Simulation summary

| Formula | Symmetry | System | experiment | Method | Result |
|---|---|---|---|---|---|
| VMo3S7Te | P3m1, no. 156 | lattice fixed to that of TaMo3S7Te | - | r2SCAN+D3(BJ) | density of states within about 0.4 eV of the Fermi level 0.158 states/eV per atom; spin polarisation near the Fermi level -28.93 %; largest spin moment on one atom 0.999 μB |
| ordered Pd2Al1.5Ga1.5 | Pm, no. 6 | Pm site ordering, fraction of unlike pairs = 61% | - | r²SCAN | density of states within about 0.4 eV of the Fermi level 0.242 states/eV per atom; energy relative to the P2/c order 2.677 meV/atom |
| NbV7B8 | C2, no. 5 | +2% isotropic strain within the (001) plane | - | r²SCAN | density of states within about 0.4 eV of the Fermi level 0.359 states/eV per atom; energy relative to the unstrained cell 15.86 meV/atom; mean in-plane stress, positive in tension 12.99 GPa |
| Ta2Ir5RuGe4 | I4/mmm, no. 139 | (001) biaxial strain, ε∥ = +2.4%, ε⊥ = 0 | - | r2SCAN+SOC | density of states within about 0.4 eV of the Fermi level 0.524 states/eV per atom |
| ZrMnPt2 | I-4m2, no. 119 | collinear up-up-down state | - | LDA | density of states within about 0.4 eV of the Fermi level 0.685 states/eV per atom; spin polarisation near the Fermi level -7.97 %; largest spin moment on one atom 3.128 μB; energy relative to the parallel start 74.58 meV per Mn atom |
| ScCo2Sn | P4/mmm, no. 123 | P4/mmm site ordering, fraction of unlike pairs = 33% | ScCo2Sn (Fm-3m): ordered moment = 0.55 μB (for Co, magnetization at 5 K) | HSE06 | density of states within about 0.4 eV of the Fermi level 0.425 states/eV per atom; spin polarisation near the Fermi level -9.81 %; largest spin moment on one atom 1.340 μB |
| nickel diselenide | Pa-3, no. 205 | - | - | LDA | density of states within about 0.4 eV of the Fermi level 0.636 states/eV per atom |
| Ge5Si10C | P3m1, no. 156 | +2% isotropic strain within the (0001) plane | - | r²SCAN | density of states within about 0.4 eV of the Fermi level 0.057 states/eV per atom; energy relative to the unstrained cell 10.73 meV/atom; mean in-plane stress, positive in tension 4.223 GPa |
| copper cadmium tin selenide | C2, no. 5 | - | - | LDA+U | density of states within about 0.4 eV of the Fermi level 0.453 states/eV per atom |
| Ir3Rh3Pt2Al8 | Fmm2, no. 42 | Fmm2 site ordering, fraction of unlike pairs = 71% | - | HSE06 | density of states within about 0.4 eV of the Fermi level 0.204 states/eV per atom |
| LaInCuTeSe2 | Pm, no. 6 | - | - | PBEsol | density of states within about 0.4 eV of the Fermi level 0.408 states/eV per atom |
| Hf2Ti2Cd2AlGa | Pmm2 | - | - | PBEsol | density of states within about 0.4 eV of the Fermi level 0.802 states/eV per atom |
| Mn3PtPdNi7 | Pmmm | - | - | PBEsol | density of states within about 0.4 eV of the Fermi level 1.102 states/eV per atom; spin polarisation near the Fermi level 5.08 %; largest spin moment on one atom 3.216 μB |
| CoIn2 | Fddd | +1.5% uniaxial strain along [001], other dimensions held | - | HISS | density of states within about 0.4 eV of the Fermi level 0.379 states/eV per atom; energy relative to the unstrained cell 2.306 meV/atom; uniaxial stress, positive in tension 2.751 GPa |
| HfNbSnS6 | P-31c, no. 163 | - | - | TASK | density of states within about 0.4 eV of the Fermi level 0.224 states/eV per atom |
| Hf3Ta2WN6 | P3m1, no. 156 | ε_[11-20] = -1.5%, uniaxial | - | r²SCAN | density of states within about 0.4 eV of the Fermi level 0.298 states/eV per atom; energy relative to the unstrained cell 3.707 meV/atom; uniaxial stress, positive in tension -7.374 GPa |
| ordered Ti1.5Zr0.5BiP | P3m1, no. 156 | P3m1 site ordering, fraction of unlike pairs = 27% | - | r²SCAN | density of states within about 0.4 eV of the Fermi level 0.478 states/eV per atom |
| MgY2Ni9 | R3m | +1.5% biaxial strain in the (10-10) plane | - | PBEsol | density of states within about 0.4 eV of the Fermi level 1.038 states/eV per atom; spin polarisation near the Fermi level -16.07 %; largest spin moment on one atom 0.217 μB; energy relative to the unstrained cell 4.576 meV/atom; mean in-plane stress, positive in tension 3.527 GPa |
| Pd2AlSn | P21/c, no. 14 | - | - | TASK | density of states within about 0.4 eV of the Fermi level 0.244 states/eV per atom |
| Nb3Mo13 | Amm2, no. 38 | (001) biaxial strain, ε∥ = -2.4%, ε⊥ = 0 | - | PBEsol | density of states within about 0.4 eV of the Fermi level 0.545 states/eV per atom; energy relative to the unstrained cell 35.89 meV/atom; mean in-plane stress, positive in tension -16.10 GPa |
| Y5Ti3N8 | R-3m, no. 166 | ε_[1-100] = +0.8%, uniaxial | - | r²SCAN | density of states within about 0.4 eV of the Fermi level 0.281 states/eV per atom; energy relative to the unstrained cell 0.856 meV/atom; uniaxial stress, positive in tension 2.707 GPa |
| BaPd4O8 | R-3m | - | - | HSE06 | density of states within about 0.4 eV of the Fermi level 0.609 states/eV per atom |
| LiMgCu12Al2 | Imm2, no. 44 | - | - | MGGAC | density of states within about 0.4 eV of the Fermi level 0.253 states/eV per atom |
| YZn2AlGa | P2221 | - | - | r²SCAN | density of states within about 0.4 eV of the Fermi level 0.229 states/eV per atom; energy relative to the Pma2 order -0.682 meV/atom |